{"compound": "ordered CuS₀.₆Se₀.₄", "space_group": "R3m", "method": "optB88-vdW", "average volume per atom [Å³/atom]": 19.4}
{"compound": "Tl₂CaSi₂", "space_group": "P4mm", "system": "(110) in-plane biaxial strain of -1%", "method": "SevenNet-0 (machine-learned potential)", "average volume per atom [Å³/atom]": 30.3}
{"compound": "ScBN2", "space_group": "R3m", "method": "DFT (PBE)", "remark": "doubtful", "hole effective mass m_h* harmonically averaged over directions [m₀]": 2.975}
{"compound": "InBaAs", "space_group": "P6₃/mmc", "method": "PET-OMAD-S (machine-learned potential)", "C11 [GPa]": 47.59, "C12 [GPa]": 53.30, "C13 [GPa]": 21.16, "C33 [GPa]": 56.36, "C44 [GPa]": 19.07}
{"compound": "VTaO₅", "space_group": "I4mm", "method": "DFT (PBE)", "lattice parameter along the a axis [angstrom]": 5.143, "unit-cell parameter c [angstrom]": 9.229, "mass density [g/cc]": 4.243, "mean NN distance [angstrom]": 1.817}
{"compound": "Zn₃S₂Se", "space_group": "P3m1", "system": "(112̄0) in-plane biaxial strain of +1.2%", "method": "PET-MAD-S 1.6 (machine-learned potential)", "E(ε) − E(0) [meV per atom]": 2.586, "average in-plane stress (σ_xx + σ_yy)/2 (tensile > 0) [GPa]": 1.621}
{"compound": "MoS₂", "system": "two-dimensional crystal, ε_yy = +1.6%, other strain components zero, y in-plane and ⊥ shortest lattice vector", "method": "DFT (PBE)", "frequency of the lowest Γ-point optical mode (negative values denote imaginary frequencies) [cm⁻¹]": 272.4}
{"compound": "TaNbN2", "space_group": "P-6m2", "system": "+3.6% biaxial strain in the (10-10) plane", "method": "DFT (PBEsol)", "unit-cell parameter c [angstrom]": 5.730, "mass density [g/cc]": 11.46, "mean NN distance [angstrom]": 2.203, "shortest Ta–X distance (X in the first shell) [angstrom]": 2.202, "largest Ta–ligand distance in the first coordination shell [angstrom]": 2.248, "strain perpendicular to the (101̄0) plane [%]": -2.180}
{"compound": "alpha-GeTe", "space_group": "R3m", "system": "+2.25% biaxial strain in the (0001) plane", "method": "PET-OMAD-S (machine-learned potential)", "frequency of the lowest Γ-point optical mode (negative values denote imaginary frequencies) [cm⁻¹]": 28.15}
{"compound": "MnIr", "space_group": "P4/mmm", "system": "+1.5% axial strain in the [110] direction", "method": "DFT (PBE)", "DOS within ~0.2 eV of E_F [states/eV per atom]": 0.917, "average Fermi velocity [10⁵ m/s]": 5.126, "spin polarisation in the vicinity of the Fermi level [%]": 17.49}
{"compound": "ScIn4GaN6", "space_group": "C2/m", "system": "-2.4% biaxial strain in the (001) plane", "method": "MACE-MPA-0 (machine-learned potential)", "E(ε) − E(0) [meV per atom]": 13.22, "average in-plane stress (σ_xx + σ_yy)/2 (tensile > 0) [GPa]": -7.504}
{"compound": "ordered AlP₀.₂As₀.₈", "space_group": "R3m", "system": "using the Ga₅PAs₄ cell parameters", "method": "r2SCAN+D3(BJ)", "CBM effective mass [m₀]": 0.32}
{"compound": "Hf3GeO8", "space_group": "C2/m", "method": "HSE06@PBE", "theoretical bandgap energy [eV]": 3.98}
{"compound": "InSbSTe₂", "space_group": "R3m", "method": "PBEsol+D3(BJ)", "average volume per atom [Å³/atom]": 26.2}
{"compound": "ordered GaP₀.₂₅As₀.₇₅", "space_group": "Pmm2", "method": "TPSS", "CBM effective mass [m₀]": 0.06, "lab value": "GaP0.25As0.75 (alloy, F-43m): electron mass = 0.15 m_e (5.7e+18 carriers per cm³, 300 K, n-type, reflectivity and Faraday rotation)"}
{"compound": "ordered Sn₀.₁₂₅Si₀.₈₇₅C", "space_group": "P3m1", "method": "DFT (PBE)", "hole effective mass m_h* harmonically averaged over directions [m₀]": 0.621}
{"compound": "Hg₂Cd₄SSe₅", "space_group": "P3m1", "method": "PET-OMat-S (machine-learned potential)", "bulk elastic modulus [GPa]": 45}
{"compound": "CuAl3", "space_group": "C2/m", "system": "+2.4% uniaxial strain along [100], other dimensions held", "method": "DFT (r2SCAN)", "DOS within ~0.2 eV of E_F [states/eV per atom]": 0.341}
{"compound": "B2 AlNi", "system": "+2% axial strain in the [111] direction", "method": "EAM (force field)", "frequency of the lowest Γ-point optical mode (negative values denote imaginary frequencies) [cm⁻¹]": 247.4}
{"compound": "GeSn₂N₄", "space_group": "P2₁/m", "system": "-1.5% axial strain in the [001] direction", "method": "DFT (r2SCAN)", "theoretical minimum direct energy gap [eV]": 1.019}
{"compound": "alpha-WP₂", "system": "+2% axial strain in the [001] direction", "method": "DFT (PBE)", "average volume per atom [Å³/atom]": 15.0, "lab value": "unstrained WP2 (C2/m): volume = 14.60 Å³/atom (diffraction)"}
{"compound": "ZnPdW₆", "space_group": "P4/mmm", "system": "-0.8% axial strain in the [110] direction", "method": "DFT (PBE)", "average volume per atom [Å³/atom]": 15.6}
{"compound": "GaAl5As6", "space_group": "P3m1", "method": "SevenNet-l3i5 (machine-learned potential)", "average volume per atom [Å³/atom]": 23.6}
{"compound": "KLaZrO4", "space_group": "P4/nmm", "method": "hybrid DFT (HSE06)", "theoretical bandgap energy [eV]": 5.13}
{"compound": "2H-GaCuO₂", "space_group": "P6₃/mmc", "method": "vdW-DF2", "theoretical bandgap energy [eV]": 0.49, "lab value": "GaCuO2 (delafossite): optical gap = 3.6 eV (direct absorption edge)"}
{"compound": "cubic perovskite CdCsF₃", "space_group": "Pm3̄m", "system": "-2% axial strain in the [110] direction", "method": "DFT (PBEsol)", "mass density [g/cc]": 5.654, "mean NN distance [angstrom]": 2.403, "shortest Cs–X distance (X in the first shell) [angstrom]": 3.098, "largest Cs–ligand distance in the first coordination shell [angstrom]": 3.194, "mean lateral strain ε_lat [%]": 0.686, "lab value": "unstrained CdCsF3 (perovskite (cubic), Pm-3m): density = 5.639 g/cm³ (298 K, X-ray)"}
{"compound": "matlockite-type SrFBr", "space_group": "P4/nmm", "system": "-3% uniaxial strain along [110], other dimensions held", "method": "DFT (PBE)", "CBM effective mass [m₀]": 0.41}
{"compound": "Sb₂S₃", "system": "two-dimensional crystal", "method": "HSE06@PBE", "E_vac − E_CBM [eV]": 4.02}
{"compound": "BiSeI", "space_group": "Pnma", "system": "+0.8% axial strain in the [010] direction", "method": "PBE+D3(BJ)", "E(ε) − E(0) [meV per atom]": 0.254, "uniaxial tensile stress (negative in compression) [GPa]": 0.321}
{"compound": "Al₂GaP₃", "space_group": "P3m1", "method": "GW (G₀W₀@PBE)", "theoretical minimum direct energy gap [eV]": 3.045}
{"compound": "GaSc₂N₃", "space_group": "P3̄m1", "system": "using the Sc₂AlN₃ cell parameters", "method": "DFT (PBEsol)", "Voigt–Reuss–Hill shear modulus [GPa]": 138.9, "Young's modulus E in the Hill approximation [GPa]": 351.7, "C11 [GPa]": 477.8, "C12 [GPa]": 157.3, "C13 [GPa]": 126.8}
{"compound": "MgO", "system": "(001) in-plane biaxial strain of +1.6%", "method": "DFT (PBEsol)", "mass density [g/cc]": 3.509, "mean NN distance [angstrom]": 2.085, "shortest O–X distance (X in the first shell) [angstrom]": 2.085, "largest O–ligand distance in the first coordination shell [angstrom]": 2.139, "strain perpendicular to the (001) plane [%]": -0.938, "lab value": "unstrained MgO (periclase, Fm-3m): density = 3583 kg/m³"}